Calculated properties

According to GGA-PBEsol, the (101) surface of Mg4AlSn [P4/mmm] (7.7 Å film) has a surface energy σ of 0.50 J/m2.
According to GGA-PBEsol, a (11-20) slab of Li2ZrF6 [P-31m] (film thickness 10.0 Å) has a surface energy σ of 0.65 J/m2.
At the optB88-vdW level, Ba3BiO [R-3m] shows a density of states N(E) averaged over approximately E_F ± 0.4 eV of 0.499 states/eV per atom.
According to HSE, a (11-20) slab of ordered Sr0.25Ca0.75Cu [P3m1] (film thickness 8.3 Å) has an E_vac − E_F of 2.93 eV.
According to AM05, Mg2GeO4 [Fd-3m] has an average electron effective mass of 0.33 m_e.
At the r2SCAN+SOC level, a Se atom occupying a Te lattice site (next to 3 Hg and 1 Mg) in MgHg2STe2 [Cm] (on 1 of 12 sublattice sites) (remark: doubtful: it includes the strain energy of another functional's geometry) shows a substitution energy E_sub of -0.27 eV.
According to r2SCAN+rVV10, VTeSe4 [P-1] (remark: doubtful: it includes the strain energy of another functional's geometry) has a formation energy of -0.35 eV per atom.
At the optB88-vdW level, Ba3Au4Cu2 [C2/m] shows a density of states N(E) averaged over approximately E_F ± 0.2 eV of 0.386 states/eV per atom.
According to r2SCAN+rVV10, Pt substituting for W in 2H-WSe2 [P63/mmc] (25% Pt) has a cell length a of 3.339 angstrom, a c lattice constant of 13.12 angstrom, an average bond length at the dopant site (6 nearest neighbors) of 2.537 angstrom and a per-atom volume change ΔV/V_0 of 1.645 %.
According to r²SCAN, Cr substituting for Pt in a sheet of MnPt3O8 (1 in 9) has a total spin moment m_s of the cell of 11 μ_B and a maximum spin magnetic moment on a single atom of 2.780 μ_B.
According to r²SCAN, a Cu atom occupying a Fe lattice site in CaRuFeSi2 [I-4m2] (on 1 of 5 sublattice sites) has a cell length a of 4.048 angstrom, a c lattice constant of 9.828 angstrom, an average bond length at the dopant site (4 nearest neighbors) of 2.451 angstrom and a per-atom volume change ΔV/V_0 of 0.243 %.
At the GGA-PBEsol level, Cu substituting for Ga in LaRh2GaGe [I4mm] (1 in 5) shows a density of states N(E) averaged over approximately E_F ± 0.4 eV of 0.519 states/eV per atom.
According to GGA-PBEsol, a S atom occupying a P lattice site (site 2 of 2) in CsP2H3O6 [P-1] (on 1 of 4 sublattice sites) has a cell length a of 7.588 angstrom, a lattice parameter b of 7.820 angstrom, a c lattice constant of 7.795 angstrom, an average bond length at the dopant site (3 nearest neighbors) of 1.488 angstrom and a per-atom volume change ΔV/V_0 of 1.221 %.
At the PBEsol+SOC level, a (100) slab of NdCo2B2 [I4/mmm] (film thickness 3.5 Å) shows a surface energy σ of 2.59 J/m2.
According to GGA-PBEsol, a Br atom occupying a S lattice site in Sc3CrS6 [R-3] (doped with 16.7% bromine) has a total spin moment m_s of the cell of 4 μ_B and a maximum spin magnetic moment on a single atom of 3.199 μ_B.
According to GGA-PBEsol, the (110) surface of HfIrCoAl [F-43m] (4.3 Å film) has an E_vac − E_F of 4.21 eV.
At the r2SCAN+rVV10 level, Rh substituting for Se (site 1 of 2) in ε-InSe [P-6m2] (1 in 16) (remark: doubtful: the moment doesn't fit the electron count, so bands are partly filled on this k-mesh) shows a calculated largest energy gap near the Fermi level of 0.769 eV and a calculated HOMO-LUMO energy gap ΔE_HL of 0.000 eV. In experiments on undoped InSe (P-6m2), the band gap is 1.31 eV (4 K, near-band-edge photoluminescence peak).
According to GGA-PBEsol, a neutral In vacancy defect (site 1 of 3) in ordered Sc0.5In0.5N [P4mm] (calculated in a cell of 48 atoms) (remark: doubtful) has a total spin moment m_s of the cell of 0.407 μ_B and a maximum spin magnetic moment on a single atom of 0.059 μ_B.
According to r2SCAN+D3(BJ)-ATM+SOC, a neutral Al-on-Y antisite defect in YScInAl [F-43m] (32 atoms per supercell, pure elements as reference) (remark: doubtful: it includes the strain energy of another functional's geometry) has an energy of formation of 1.28 eV.
At the WC level, a (100) slab of Pb2CdSSe2 [I4mm] (film thickness 8.4 Å) shows a calculated E_gap of 1.03 eV.
According to r²SCAN, the (100) surface of ScInZnSe3 [P21/m] (14.6 Å film) has an average nearest-neighbour interatomic distance of 2.606 angstrom, a slab thickness between the outermost nuclei of 13.76 angstrom and a smallest interatomic separation of 2.373 angstrom.
At the HSE level, a neutral Sb vacancy defect in a sheet of Sb2Te5 (calculated in a cell of 35 atoms) shows a calculated largest energy gap near the Fermi level of 1.018 eV and a calculated HOMO-LUMO energy gap ΔE_HL of 0.000 eV.
According to HSE, the (0001) surface of Ru4Rh3 [P63/m] (4.3 Å film) has a density of states N(E) averaged over approximately E_F ± 0.2 eV of 0.842 states/eV per atom.
According to HSE, a Sc atom occupying an Al lattice site (6-fold site) in Pt2Al3 [P-3m1] (on 1 of 18 sublattice sites) has a substitution energy E_sub of 0.15 eV.
According to r²SCAN, a neutral Ni vacancy defect (site 2 of 2) in FeCoNiB3 [Cm] (calculated in a cell of 36 atoms) has a mean outward NN displacement Δr around the defect of -0.020 angstrom and a maximum host-atom displacement of 0.069 angstrom.
According to r²SCAN, the (0001) surface of Sr3IrN3 [P63/m] (10.5 Å film) has an electron affinity χ of 2.82 eV.
According to PET-OMat-S (machine-learned potential), PtRh5Al6 [Cmmm] has a mean atomic volume of 13.7 Å³/atom.
According to HISS, a (001) slab of EuIrSn2 [Cmcm] (film thickness 7.5 Å) has a calculated E_gap of 0.00 eV.
At the HSE12 level, the (110) surface of Ti3S [Cmcm] (9.4 Å film) shows a density of states N(E) averaged over approximately E_F ± 0.2 eV of 0.339 states/eV per atom.
At the r2SCAN+rVV10 level, a neutral Fe vacancy defect in Ta6VFe [I4/mmm] (calculated in a cell of 32 atoms) shows a density of states N(E) averaged over approximately E_F ± 0.4 eV of 1.053 states/eV per atom.
At the r²SCAN level, La3O8 [P-31m] shows a mean atomic volume of 17.2 Å³/atom.
At the r²SCAN level, AgAlS2 [Pna2_1] shows a mean atomic volume of 21.3 Å³/atom. As measured, AgAlS2 (P3m1) has a volume of 18.14 Å³/atom (diffraction).